Calculated properties

At the DFT-PBEsol level, tetragonal LaPdPb2 [P4/mmm, No. 123] shows an E_f of -0.44 eV atom⁻¹.
According to DFT-PBEsol, Ca3PbSe4 [Pm-3m] has an E_f of -1.66 eV atom⁻¹.
At the PET-OMAD-S (machine-learned potential) level, rhombohedral TiTaGe2 [R-3m, No. 166] shows an E_f of -0.31 eV atom⁻¹.
At the PET-OMat-S (machine-learned potential) level, rhombohedral Al4PSb3 [R3m, No. 160] shows an E_f of -0.21 eV atom⁻¹.
At the DFT-PBEsol level, chalcopyrite Ga2PAs [I-42d] shows an E_f of -0.36 eV atom⁻¹.
According to DFT-PBE, Ta3VC4 [Cmmm] has an E_f of -0.58 eV atom⁻¹.
As measured, AlH3 (R-3c) has a formation enthalpy of -11.4 kJ/mol (powder, calorimetry). According to DFT (LDA), AlH3 [R-3c] has an E_f of -0.18 eV atom⁻¹.
At the DFT (LDA) level, rhombohedral Al2PSb [R-3m, No. 166] shows an E_f of -0.18 eV atom⁻¹.
According to DFT-PBEsol, trigonal WMoCSi [P3m1, No. 156] has an E_f of -0.12 eV atom⁻¹.
At the r2SCAN+D3(BJ)-ATM+SOC level, orthorhombic Ti2NbTaN4 [Cmmm, No. 65] (remark: doubtful: it includes the strain energy of another functional's geometry) shows an E_f of -1.57 eV atom⁻¹.
At the PBEsol+D3 level, cubic LiHgAs [F-43m, No. 216] shows an E_f of -0.39 eV atom⁻¹.
At the DFT (LDA) level, BeHfSi [P63/mmc] shows an E_f of -0.71 eV atom⁻¹.
At the optB88-vdW level, tetragonal IrCuAl2 [P4/mmm, No. 123] shows an E_f of -0.58 eV atom⁻¹.
According to DFT-r2SCAN, trigonal HfNbCN [P3m1, No. 156] has an E_f of -1.21 eV atom⁻¹.
According to DFT-PBEsol, rhombohedral InGaO2 [R-3m, No. 166] has an E_f of -1.54 eV atom⁻¹.
According to DFT-PBE, cubic CdZn3O4 [P-43m, No. 215] has an E_f of -1.30 eV atom⁻¹.
At the vdW-DF2 level, cubic Pt7Cu [Fm-3m, No. 225] shows an E_f of -0.07 eV atom⁻¹.
At the DFT (LDA) level, rhombohedral AlBNP [R3m, No. 160] shows an E_f of -0.94 eV atom⁻¹.
As measured, TiB2 (P6/mmm) has a formation enthalpy of -314.9 kJ/mol (298 K, phase equilibria). According to DFT-PBEsol, AlB2-type titanium diboride has an E_f of -1.13 eV atom⁻¹.
At the PET-OMAD-S (machine-learned potential) level, tetragonal WSiC2 [P-4m2, No. 115] shows an E_f of 0.28 eV atom⁻¹.
At the DFT-PBE level, rhombohedral Al2AsP [R-3m, No. 166] shows an E_f of -0.27 eV atom⁻¹.
According to PET-OMAD-S (machine-learned potential), CsCl-type PdMg has an E_f of -0.70 eV atom⁻¹.
At the LDA+SOC level, WMo5Pt2 [P-4m2] (remark: doubtful: it includes the strain energy of another functional's geometry) shows an E_f of -0.10 eV atom⁻¹.
As measured, V3Sn (Pm-3n) has a formation enthalpy of -0.173 eV/atom (cubic, 298 K). At the LAK level, A15 V3Sn (remark: doubtful: it includes the strain energy of another functional's geometry) shows an E_f of -0.01 eV atom⁻¹.